Calculated properties

At the PET-OMat-S (machine-learned potential) level, NbCo2 (space group Fd-3m) shows a volume of 12.6 Å³ per atom. Measurements on NbCo2 (Fd-3m) find a volume of 12.95 Å³/atom (diffraction).
According to hybrid DFT (HSE06), Al6PAs5 (space group Cm) has a calculated band gap of 2.08 eV.